First-principles data

Within GGA-PBEsol, Na₄HgP₂ (R3̄m, No. 166) is found to have a volume of 25.9 Å³ per atom. Experiment gives it a volume of 26.32 Å³/atom (diffraction).
Within GGA-PBEsol, YAu₂Zn₅ (Immm, No. 71) is found to have a volume of 17.2 Å³ per atom.
Within SCAN+rVV10, NiGaO₃ (P6₃/mmc, No. 194) (same cell size and shape as MnGaO₃) is found to have a theoretical energy band gap of 0.00 eV.
Within GGA-PBEsol, CoVO₄ (Cmmm, No. 65) is found to have a volume of 9.0 Å³ per atom.